Calculated properties

α-quartz GeO₂ (0001), 7.6 Å film by GGA-PBEsol -> calculated minimum direct band gap 2.849 eV; vs measured: bulk GeO2 (hexagonal, quartz type, P3121): band gap = 6.6 eV
ZrNF (space group F-43m), (110) surface, 3.6 Å film by AM05 -> CBM depth below vacuum 2.01 eV
SnNbS₄ (space group P3m1), Al dopant on a Nb site, 1 in 4 by LDA (remark: doubtful: it includes the strain energy of another functional's geometry) -> substitution energy E_sub 0.74 eV
glaserite-type K₃NaSe₂O₈, vanadium dopant on a Se site, 1 in 6 by r²SCAN+D3(BJ)-ATM -> substitution energy E_sub -3.77 eV
Cr₂F₃Cl₃, 2D sheet by HSE -> calculated widest gap in the density of states around EF 4.042 eV, calculated energy gap between occupied and unoccupied states 4.042 eV, largest atomic spin magnetic moment 2.940 μB
In₃PAsSb (010) (space group Cm), 6.6 Å film by MACE-MPA-0 (machine-learned potential) -> surface energy 0.45 J m-2
rock-salt TaC (space group Fm-3m), (001) surface, 11.1 Å film by GGA-PBEsol -> electron work function 3.73 eV; vs measured: work function = 4.3 eV ((001) face, experiment quoted from Aizawa)
Sb₂SeSI₂ (space group Pmn2₁) by r²SCAN (remark: doubtful: it includes the strain energy of another functional's geometry) -> E_mix (ref. SbSI and SbSeI, both P21/m) 2.365 meV atom⁻¹
SnGe₄Si (space group P3m1), In dopant on a Ge site (site 7 of 8), 1 in 24 by SevenNet-0+D3(BJ) (machine-learned potential) -> substitution energy E_sub 0.37 eV
hawleyite (CdS) by SCAN -> calculated electronic band gap 1.37 eV; vs measured: band gap = 2.42 eV (sphalerite, 298 K)
Sc₂Al₂SiO₈ (space group C2/m) by r²SCAN -> directionally averaged hole effective mass (harmonic mean) 1.900 m₀
ZnCd3O4 (space group P-43m) by GGA-PBE -> ρ 6.138 g cm⁻³, mean nearest-neighbour distance 2.096 angstrom, lattice parameter a 5.016 angstrom, average distance d_avg from Zn to the 4 nearest atoms 2.016 angstrom, average distance d_avg from Cd to the 4 nearest atoms 2.229 angstrom
KNi2Se2 (space group I4/mmm), (100) surface, 7.7 Å film by r²SCAN -> density of states N(E) averaged over approximately EF ± 0.2 eV 0.965 states/eV per atom
Hf4PtCd (space group C2/m) by r²SCAN -> density of states N(E) averaged over approximately EF ± 0.2 eV 0.547 states/eV per atom
Y4Ga3AlN8 (space group Pm) by PET-MAD-S 1.6+D3(BJ) (machine-learned potential) -> average volume per atom 14.7 Å³ per atom
HfSTe (space group P3m1), 2D sheet, 1 layer by PET-MAD-S 1.6 (machine-learned potential) (remark: doubtful: it includes the strain energy of another functional's geometry) -> ΔEf -1.36 eV/atom